Calculated properties

In₂AlGaAs₂Sb₂ (space group Pm, No. 6), -3% biaxial strain parallel to (001) by HSE06 -> calculated band gap 0.35 eV
GaAl2P2As (space group P3m1), +1% uniaxial strain along [11-20] by ωB97X -> calculated band gap 6.55 eV
Cs2SCl6 (space group Fm-3m) by DD-r²SCANH -> calculated band gap 4.07 eV
hexagonal VSi₂ by LDA -> calculated band gap 0.00 eV [lab value: band gap 0 eV (a metal, no gap)]
HfSnSe₂Te₂ (space group C2/m, No. 12), +2% biaxial strain parallel to (100) by HSE06+D3(BJ) -> calculated band gap 0.00 eV
In3GaS3Se3 (space group R3), -2% biaxial strain in the (0001) plane by HSE06 -> calculated band gap 0.38 eV
Li2In (space group I4/mmm) by rSCAN -> calculated band gap 0.00 eV
CuGaCl4 (space group I-4), +2% biaxial strain in the (001) plane by HSE06 -> calculated band gap 3.92 eV
Ta₂WN₃ (space group Cm, No. 8) by LDA -> calculated band gap 0.00 eV
Mg₂CdSe₂Te (space group Cmc2₁, No. 36), uniaxial strain ∥ [100]: -2% by TASK -> calculated band gap 3.64 eV
In₂GaAl₂P₅ (space group R3m, No. 160), at 1 GPa by HSE06 -> calculated band gap 1.91 eV
In₃GaP₄ (space group R-3m, No. 166) by HSE06 -> calculated band gap 0.00 eV [lab value: In0.75Ga0.25P (P63mc): band gap 1.6 eV (nanostructure, 10 K, photoluminescence assigned to band-to-band emission)]